At the DFT (r2SCAN) level, SrCaS<sub>2</sub> (R-3m) shows a harmonic mean of the directional hole effective masses of 0.542 m0.
According to MS-PBEl, NdHI<sub>2</sub> (P6<sub>3</sub>/mmc) (applied [11-20]–[0001] shear of +1.5%) has a net spin moment of 0.75 Bohr magnetons per atom.
According to DFT (r2SCAN), PdAuMg (I4mm) has a volume per atom of 16.4 Å^3/atom.
At the DFT (r2SCAN) level, fluorite-type LuH<sub>2</sub> shows a resistivity ρ at 300 K of 14.1 micro-ohm cm. Experimentally, LuH2 (Fm-3m) has a resistivity of 9.3 μΩ cm (cubic fluorite, 295 K, four-probe resistivity).
According to r2SCAN+rVV10, SnGe<sub>3</sub>O<sub>6</sub> (R3) (at 1 GPa) has a ΔV/V<sub>0</sub> of -2.973 %.
At the DFT (PBEsol) level, K<sub>2</sub>NiCl<sub>4</sub> (P4/mmm) (remark: doubtful) shows a static k value of 4.9.
At the DFT (PBEsol) level, KFePb<sub>2</sub>O<sub>6</sub> (R3) (remark: not the ground state) shows a softest optical mode frequency at q = 0 (negative if unstable) of 78.43 cm-1.
According to Tersoff (force field), SiGe (R-3m) (+3% (11-20) biaxial strain) has a volume per atom of 22.2 Å^3/atom.
According to r2SCAN+rVV10, AgNiIn<sub>3</sub> (P3m1) has a DOS near E<sub>F</sub> (about ±0.2 eV) of 0.223 states/eV per atom.
According to DFT (r2SCAN), MgCdZn<sub>2</sub>Se<sub>4</sub> (Amm2) has a theoretical density of 4.830 g/cc, a ⟨d<sub>NN</sub>⟩ of 2.503 angstrom, a lattice parameter a of 4.123 angstrom, a b-axis length of 8.237 angstrom, a unit-cell edge length c of 11.81 angstrom and an average Se-site bond length (4 nearest neighbors) of 2.537 angstrom.
According to DFT (r2SCAN), Ti<sub>3</sub>Zr (Pmm2) has a computed band gap E<sub>g</sub> of 0.00 eV. In experiments on Ti0.75Zr0.25 (alloy, α (hcp), P63/mmc), the band gap is 0 eV (a metal, no gap).
At the DFT (r2SCAN) level, Ga4PAs3 (Pm) shows a heat of formation of -0.46 eV per atom.
According to hybrid DFT (HSE06), MnCr<sub>2</sub>Te<sub>4</sub> (P-1) has a net spin moment of 0.00 Bohr magnetons per atom.
At the PET-MAD-S 1.6 (machine-learned potential) level, tetragonal MgF<sub>2</sub> shows a volume per atom of 10.8 Å^3/atom. Experiment gives it a volume of 10.73 Å³/atom (diffraction).
At the PET-OMAD-S (machine-learned potential) level, scheelite CaWO<sub>4</sub> shows an elastic constant C<sub>44</sub> of 28.22 GPa, a VRH Poisson's ratio of 0.348, a v<sub>L</sub> (polycrystal) of 4.367 km/s, a transverse wave speed c<sub>T</sub> in a polycrystalline solid of 2.108 km/s and a Debye temperature from elastic constants of 301.5 K. Experimentally, CaWO4 (I41/a) has a C44 of 34 GPa (single crystal, 293 K), a Poisson's ratio of 0.293 (tetragonal, 295 K, Hill average of measured adiabatic single-crystal elastic constants), a longitudinal speed of sound of 4.697 km/s (tetragonal, 293 K, Hill average of single-crystal elastic constants), a transverse speed of sound of 2.465 km/s (tetragonal, 295 K, Hill average of measured adiabatic single-crystal elastic constants) and a Debye temperature of 246.5 K (from elastic constants extrapolated to 0 K, counting 2 ions (Ca, WO4) per formula unit).
At the DD-RSH-CAM level, In<sub>2</sub>Al<sub>3</sub>GaAs<sub>4</sub>P<sub>2</sub> (Cm) (at 1 GPa) shows a computed band gap E<sub>g</sub> of 1.56 eV.
At the GAM level, Y4Co2Pt2BC (I4/mmm) shows a volume per atom of 18.4 Å^3/atom.
At the hybrid DFT (HSE06) level, HgF<sub>2</sub> (Pnma) (uniaxial strain ∥ [100]: +3%) shows a volume per atom of 13.6 Å^3/atom. In experiments on unstrained HgF2 (Fm-3m), the volume is 14.17 Å³/atom (diffraction).
According to HLE17, Tl<sub>2</sub>HSBr (P2<sub>1</sub>/m) has a CBM effective mass of 0.42 m0.
At the PET-OMat-S (machine-learned potential) level, Sc<sub>3</sub>Zn<sub>2</sub>Ga (P-3m1) shows a heat of formation of -0.47 eV per atom.
At the AK13 level, Sr<sub>2</sub>Sn (Fm-3m) (at 2 GPa) shows a computed band gap E<sub>g</sub> of 1.42 eV.
At the DFT (PBEsol) level, CsK<sub>3</sub>Pb<sub>4</sub>O<sub>6</sub> (R3) shows a harmonic mean of the directional hole effective masses of 0.320 m0, a G<sub>Hill</sub> of 11.34 GPa, a Young's modulus (Voigt–Reuss–Hill average) of 28.77 GPa, a maximum zone-centre phonon frequency ω<sub>max</sub> of the modelled cell of 562.5 cm-1, an energy of mixing ΔE<sub>mix</sub> (reference states: K<sub>2</sub>Pb<sub>2</sub>O<sub>3</sub> and Cs<sub>2</sub>Pb<sub>2</sub>O<sub>3</sub>, both in space group I213) of 11.45 meV atom⁻¹ and a VRH Poisson's ratio of 0.269.
At the DFT (PBEsol) level, SrLaAsS (R3m) (applied [11-20]–[0001] shear of +1.8%) shows a computed minimum vertical band gap of 0.817 eV.
According to rev-vdW-DF2, Fe<sub>3</sub>Zn (Cmmm) (remark: doubtful) has a DOS near E<sub>F</sub> (about ±0.4 eV) of 1.062 states/eV per atom, a spin polarization near the Fermi level of -3.64 % and a max. atomic spin moment m<sub>s</sub> of 1.734 Bohr magnetons.
At the DFT (PBEsol) level, InAl4P5 (Imm2) (remark: without LO-TO splitting) shows an ω<sub>max</sub>(Γ) of 446 cm-1.
According to DFT (r2SCAN), ScAlPAs (Cc) has a CBM effective mass of 1.50 m0.
According to vdW-DF-cx, Ni3InSn2 (P6/mmm) has a heat of formation of -0.18 eV per atom.
At the hybrid DFT (HSE06) level, BaSr<sub>3</sub>Ni<sub>4</sub>Si<sub>4</sub> (I4mm) shows a softest optical mode frequency at q = 0 (negative if unstable) of 70.62 cm-1.
According to hybrid DFT (HSE06), Lu2Cl3I3 (P-6) has a computed minimum vertical band gap of 3.021 eV.
At the PBEsol+SOC level, Rb<sub>2</sub>ThCl<sub>4</sub>IBr (Cm) shows a computed minimum vertical band gap of 3.670 eV.
According to DFT (r2SCAN), BaCd<sub>4</sub>La (F-43m) has an electron-phonon coupling constant λ of 0.574 and a mean free path l<sub>e</sub> of conduction electrons at 300 K of 4.214 nm.
According to DFT (PBEsol), InGaAl₄N₃P₃ (Cm, #8) has a softest optical mode frequency at q = 0 (negative if unstable) of 87.11 cm-1.